[PET-OMat-S (machine-learned potential)] IrCoAl2 (Fm-3m): E_f = -0.79 eV atom⁻¹
[GGA-PBEsol] baddeleyite titanium dioxide, -1.5% (010) biaxial strain: lattice parameter a = 4.715 Å, b-axis length = 4.926 Å, c-axis length = 4.930 Å, D_calc = 4.704 g cm⁻³, nearest-neighbor distance averaged over all atoms = 1.929 Å, shortest Ti–X distance (X in the first shell) = 1.892 Å [expt.: unstrained TiO2 (akaogiite, P21/c): density 4.72 g/cm³]
[GGA-PBEsol] BaSrHf2O6 (P4/mmm), -0.8% biaxial strain in the (110) plane: total energy per atom referenced to zero strain = 0.947 meV per atom, mean in-plane stress (negative in compression) = -2.884 GPa
[MACE-MPA-0 (machine-learned potential)] Ga3ScCdMgO8 (R3m, No. 160) (remark: without LO-TO splitting): highest optical phonon frequency at Γ = 671 cm^-1
[r²SCAN] Sn2Zn3Pt3 (Pmm2, No. 25), [100] axis strained by +2%, remaining dimensions unchanged: computed energy gap = 0.00 eV
[LDA] ilmenite-type magnesium metastannate: computed energy gap = 2.89 eV [expt.: MgSnO3 (phase not stated): optical gap 3.38 eV (film, direct allowed, spray-deposited from 1:1 Mg:Sn solution, annealed at 500 C, Tauc plot)]
[r²SCAN] InGa5As6 (P3m1, No. 156): electron effective mass = 0.04 mₑ
[GGA-PBEsol] KCsBr2 (P-3m1, No. 164), +0.75% (0001) biaxial strain: total energy per atom referenced to zero strain = 0.255 meV per atom, mean in-plane stress (negative in compression) = 0.162 GPa
[LDA] WVN2 (P3m1), +1.8% shear strain between [1-100] and [11-20]: near-Fermi-level density of states (DOS, window half-width ≈ 0.2 eV) = 0.800 states/eV per atom, total energy per atom referenced to zero strain = 1.073 meV per atom, tangential stress = 1.568 GPa
[MACE-MPA-0+D3(BJ) (machine-learned potential)] Ti2SrSnO6 (P4mm, No. 99) (remark: doubtful: it relaxed to a cell whose proportions differ from the given one's by over 8%): frequency of the lowest Γ-point optical mode (negative values denote imaginary frequencies) = -93.96 cm^-1
[revPBE] tungsten phosphide (P-6m2, No. 187): E_f = -0.38 eV atom⁻¹
[GGA-PBEsol] zuktamrurite (iron diphosphide): computed lowest direct bandgap = 0.660 eV
[SCAN] Mn3W2Si (P63/mmc, No. 194): net magnetization = 0.81 Bohr magnetons per atom
[GGA-PBE] Fe2CoAl (P4/mmm): single-crystal elastic constant C33 = 250.3 GPa, single-crystal elastic constant C44 = 101.4 GPa, largest atomic spin magnetic moment = 2.432 Bohr magnetons
[GGA-PBEsol] cubic Laves phase Ni2Gd: near-Fermi-level density of states (DOS, window half-width ≈ 0.2 eV) = 0.492 states/eV per atom, largest atomic spin magnetic moment = 6.782 Bohr magnetons
[GGA-PBE] NbScSi2 (Pmn21, No. 31), (010)-plane biaxial strain: +2.4%, cell clamped out of plane: computed energy gap = 0.00 eV
[PET-OMAD-S+D3(BJ) (machine-learned potential)] Al4Ga3NAs6 (R3m, No. 160): single-crystal elastic constant C44 = 29.24 GPa, ν_VRH = 0.363, Vickers hardness (empirical model) = 3.577 GPa, isotropic aggregate VP = 4.913 km s⁻¹, isotropic aggregate VS = 2.280 km s⁻¹, Debye temperature from elastic constants = 280.2 K
[HSE03] HfSeTe, 2D form, +1.2% in-plane biaxial strain: computed energy gap = 0.42 eV
[PBE+D3(BJ)] Mo4S5Se3 (Pm, No. 6), -0.8% (001) biaxial strain: maximum distance from Se to its first-shell neighbors = 2.527 Å, ε⊥ (normal to the (001) plane) = 0.308 %
[rigid-ion Morse (force field)] SnZn4SiO8 (I-4, No. 82) (remark: without LO-TO splitting): highest optical phonon frequency at Γ = 846 cm^-1
[RPBE] TiCuLa2O6 (Fm-3m, No. 225): near-Fermi-level density of states (DOS, window half-width ≈ 0.2 eV) = 0.426 states/eV per atom, largest atomic spin magnetic moment = 0.000 Bohr magnetons
[PW91] hafnium titanate (Pc, No. 7): E_f = -3.39 eV atom⁻¹ [expt.: HfTiO4 (orthorhombic alpha-PbO2 type, disordered, Pbcn): formation enthalpy -2034 kJ/mol, or -3.513 eV/atom (powder, 298 K, oxide-melt solution calorimetry with tabulated oxide enthalpies)]
[PET-OMat-S (machine-learned potential)] Ag6ZnCl8 (Fm-3m, No. 225): cell volume per atom = 23.1 Å^3/atom
[PET-MAD-S 1.6 (machine-learned potential)] ZrSrSb2 (R-3m, No. 166) (remark: without LO-TO splitting): highest optical phonon frequency at Γ = 184 cm^-1
[PET-OMat-S (machine-learned potential)] yavapaiite-type MoBaP2O8, -1% (001) biaxial strain: cell volume per atom = 14.7 Å^3/atom [expt.: unstrained MoBaP2O8 (C2/m): volume 14.06 Å³/atom (diffraction)]
[GGA-PBE] In2Na2O3Se (Imm2, No. 44), keeping the Na2Bi2O3Se lattice (remark: doubtful: the gap is so narrow that the bands may be crossed or inverted): computed lowest direct bandgap = 0.117 eV
[r²SCAN] AlInMgO4 (R3m, No. 160), [1-100] axis strained by +2%, remaining dimensions unchanged: total energy per atom referenced to zero strain = 3.667 meV per atom, σ (uniaxial, tension positive) = 5.204 GPa
[PET-OMat-S (machine-learned potential)] BiSbS3, 2D form, +0.8% in-plane biaxial strain: frequency of the lowest Γ-point optical mode (negative values denote imaginary frequencies) = 40.52 cm^-1
[PET-OMat-S (machine-learned potential)] Sb3N5 (Imm2, No. 44) (remark: doubtful: it relaxed to a cell whose proportions differ from the given one's by over 8%): frequency of the lowest Γ-point optical mode (negative values denote imaginary frequencies) = 109.4 cm^-1
[AM05] bismuth arsenate (I41/a, No. 88): hole conductivity effective mass (directional harmonic mean) = 0.993 mₑ
[r²SCAN] Rh6MgP4 (P-6m2, No. 187), +2% (0001) biaxial strain: lattice parameter a = 7.167 Å, c-axis length = 3.447 Å, D_calc = 8.292 g cm⁻³, nearest-neighbor distance averaged over all atoms = 2.431 Å, shortest Mg–X distance (X in the first shell) = 2.884 Å, maximum distance from Mg to its first-shell neighbors = 2.929 Å [expt.: unstrained Rh6MgP4 (P-6m2): a = 7.029, c = 3.519 Å (X-ray diffraction)]
[SevenNet-l3i5 (machine-learned potential)] IrLi (P-6m2, No. 187), under +2.25% shear between [0001] and [11-20]: total energy per atom referenced to zero strain = 0.382 meV per atom, tangential stress = 0.397 GPa